In experiments on UAl3 (Pm-3m), a = 4.254 Å (ordered Cu3Au type). We ran HSE06 on UAl₃ (Pm-3m, #221) and found that its unit cell dimension a is 4.290 Å.

When YPt3 (Pm-3m) is measured, a = 4.076 Å (diffraction). When AuCu3-type YPt₃ is calculated with r2SCAN0, the unit cell dimension a is 4.075 Å.

Measurements on NiI2 (R-3m) find an ordered moment of 1.6 μB (for Ni, at 4.2 K). When CdCl2-type NiI₂ is calculated with revPBE (remark: it relaxed far from the starting structure), the Ni spin magnetic moment ms is 1.30 μB.

When ZrSiS (P4/nmm, #129) is calculated with BEEF-vdW, the formation energy is -1.21 eV atom⁻¹.

When Na2ZnSn2S6 (Fdd2) is measured, the volume is 25.28 Å³/atom (293 K, diffraction). We ran r2SCAN on Na2ZnSn2S6 (Fdd2) and found that its volume is 25.8 Å³ per atom.

In experiments on OsO2 (P42/mnm), the formation enthalpy is -295.8 kJ/mol (298.15 K, solid-electrolyte emf with DSC heat capacity). We ran optB86b-vdW on rutile OsO₂ and found that its formation energy is -1.05 eV atom⁻¹.

Measurements on SrTa2O6 (Pnma) find a = 11.013, b = 7.632, c = 5.621 Å (diffraction, on the paper's own axes). We ran r2SCAN on α-SrTa₂O₆ and found that its unit cell dimension a is 11.045 Å and its unit-cell edge length b is 7.640 Å.

In experiments on GaBO3 (R-3c), the volume is 8.53 Å³/atom (100 K, diffraction). We ran rev-vdW-DF2 on calcite-type GaBO₃ and found that its volume is 8.8 Å³ per atom.

Experimentally, ZrV2 (Fd-3m) has a = 7.416 Å (MgCu2 type). When C15 ZrV₂ is calculated with revPBE, the unit cell dimension a is 7.395 Å.

Experimentally, Ni (Fm-3m) has a longitudinal speed of sound of 5.63 km/s (polycrystal, 293 K), a transverse speed of sound of 3 km/s (polycrystal, 295 K) and a Debye temperature of 450 K (low-temperature value). When Ni is calculated with PBEsol, the longitudinal acoustic velocity (vL) is 6.33 km/s, the transverse sound velocity vt is 3.41 km/s and the Debye characteristic temperature is 514 K.

Measurements on PrAlO3 (R-3c) find a = 5.35, c = 13.047 Å (diffraction). When PrAlO₃ (R-3c, #167) is calculated with revPBE+D3, the unit cell dimension a is 5.363 Å and the unit cell dimension c is 12.992 Å.

When clinopyroxene CaMgSi₂O₆ is calculated with revPBE, the elastic tensor component C33 is 240 GPa, the elastic tensor component C44 is 69.2 GPa and the elastic tensor component C66 is 54.8 GPa.

As measured, Cs (Im-3m) has a cohesive energy of 78 kJ/mol (0 K). We ran r2SCAN+rVV10 on Cs (Fm-3m, #225) and found that its energy required to separate the solid into free neutral atoms is 0.78 eV atom⁻¹.

When buetschliite (K₂Ca(CO₃)₂) is calculated with LDA, the shear modulus of a randomly oriented polycrystal is 24.9 GPa, the isotropic Young's modulus is 65.9 GPa, the ν (polycrystalline) is 0.326, the elastic tensor component C11 is 146 GPa, the elastic tensor component C12 is 51.6 GPa and the elastic tensor component C13 is 41.4 GPa.

Experimentally, Eu2ZnGe2OS6 (P-421m) has a = 9.397, c = 6.159 Å (powder XRD). We ran optB86b-vdW on Eu2ZnGe2OS6 (P-421m) and found that its unit cell dimension a is 9.330 Å and its unit cell dimension c is 6.099 Å.

When CsDyZnTe₃ (Cmcm, #63) is calculated with BEEF-vdW, the formation energy is -1.12 eV atom⁻¹.